Simulation summary

HSE06@PBE predicts that K3Br2I [P-6m2] has a theoretical VBM–CBM gap of 4.47 eV. DFT (PBEsol) predicts that SnNiCu2 [Pm, monoclinic] (ε = +1% along [100], all other strain components zero) has a theoretical VBM–CBM gap of 0.00 eV. GW (G₀W₀@PBE) predicts that HfZrS3Se [P3m1] (+1.2% biaxial strain in the (0001) plane) has a theoretical VBM–CBM gap of 1.22 eV. GW (G₀W₀@PBE) predicts that Al3As2Sb [P3m1, trigonal] (biaxially strained by +1.5% in the (10-10) plane, cell otherwise fixed) has a theoretical VBM–CBM gap of 1.25 eV. hybrid DFT (HSE06) predicts that gallium antimonide (GaSb) has a theoretical VBM–CBM gap of 0.72 eV. In the lab, it shows a band gap of 0.81 eV (zincblende, 4 K). SCAN predicts that ordered Ge0.4Si0.6C [P3m1, trigonal] has a theoretical VBM–CBM gap of 2.14 eV. MS2 gives InAl3B2N6 [P1, triclinic] a theoretical VBM–CBM gap of 3.37 eV. HSEsol gives Al4GaPAs4 [R3m, rhombohedral] ((0001) biaxial strain, ε = -1%) a theoretical VBM–CBM gap of 1.80 eV. PBE+D3 gives GaBNSb [P-6m2, hexagonal] a theoretical VBM–CBM gap of 0.00 eV. DFT (LDA) predicts that a sheet of SnMo3S8 has a theoretical VBM–CBM gap of 0.00 eV. hybrid DFT (HSE06) gives zincblende aluminium phosphide [F-43m, cubic] (+1.5% axial strain in the [001] direction) a theoretical VBM–CBM gap of 2.26 eV. Experimentally, unstrained AlP (F-43m) has a band gap of 2.45 eV (300 K). r²SCAN+D3(BJ) predicts that ordered SnS1.4Se0.6 [P3m1, trigonal] (P3m1 ordering, 30% unlike pairs) has a theoretical VBM–CBM gap of 1.09 eV. As measured, SnS1.4Se0.6 (alloy, P-3m1) has a band gap of 1.8 eV (indirect absorption edge at 5-300 K). GFN1-xTB (tight binding) predicts that 3C-SiC [F-43m] (-1% uniaxial strain along [001]) has a theoretical VBM–CBM gap of 1.86 eV. As measured, unstrained SiC (3C, F-43m) has a band gap of 2.23 eV (298 K, indirect). DFT (PBE) predicts that Pt2Si3 [P-3m1, trigonal] has a theoretical VBM–CBM gap of 0.00 eV. RPBE predicts that CuVOSe [Pmm2] has a theoretical VBM–CBM gap of 0.00 eV. hybrid DFT (HSE06) gives TiZrHf2Se8 [P-42m, tetragonal] a theoretical VBM–CBM gap of 1.02 eV. DFT (PBE) predicts that NiCo3Fe4 [Cmmm, orthorhombic] (+0.75% axial strain in the [010] direction) has a theoretical VBM–CBM gap of 0.00 eV. HSE06@PBE predicts that Ta2LiCsO6 [R3m, rhombohedral] has a theoretical VBM–CBM gap of 4.48 eV. HSE06@PBE predicts that rosiaite (lead metaantimonate) has a theoretical VBM–CBM gap of 3.12 eV. When it is measured, the optical gap is 3.54 eV (taking the edge as indirect, at an unstated temperature, by diffuse reflectance, on a powder). HSE06@PBE gives RbCs3ClI3 [R-3m, rhombohedral] ((10-10) biaxial strain, ε = -2%) a theoretical VBM–CBM gap of 4.70 eV. DFT (r2SCAN) predicts that TiSiC2 [Cm, monoclinic] (1.5 GPa) has a theoretical VBM–CBM gap of 1.22 eV. hybrid DFT (HSE06) gives a sheet of Sn2GeS6 a theoretical VBM–CBM gap of 2.07 eV. DFT (PBEsol) gives Ba2ZrSnO6 [Fm-3m] (at 5 GPa) a theoretical VBM–CBM gap of 4.13 eV. In experiments on BaZr0.5Sn0.5O3 (alloy, Pm-3m) at ambient pressure, the band gap is 4.2 eV (UV-vis diffuse reflectance at room temperature). SCAN predicts that Pt4S3Se3Te2 [Pm, monoclinic] has a theoretical VBM–CBM gap of 0.00 eV. DFT (PBE) gives BiSn2ScO6 [Imm2, orthorhombic] a theoretical VBM–CBM gap of 0.34 eV. r²SCAN+D3(BJ) gives Al2NP [R3m, rhombohedral] (-0.75% axial strain in the [0001] direction) a theoretical VBM–CBM gap of 0.00 eV. GW (G₀W₀@PBEsol) gives 4H-germanium carbide a theoretical VBM–CBM gap of 2.90 eV. r²SCANh gives ScAgF4 [P4/mmm, tetragonal] (16 GPa) a theoretical VBM–CBM gap of 3.63 eV. HSE06@PBE predicts that Ba2SrO3 [P-3m1] has a theoretical VBM–CBM gap of 3.98 eV. DFT (LDA) predicts that Ca2Zr2Se3Te3 [Amm2] (on the lattice of Pb2Zr2Se3Te3) has a theoretical VBM–CBM gap of 0.00 eV. DFT (r2SCAN) predicts that B3Al3N5P [P3m1] has a theoretical VBM–CBM gap of 0.59 eV. DFT (LDA) gives SnNiCo2 [Fm-3m, cubic] a theoretical VBM–CBM gap of 0.00 eV.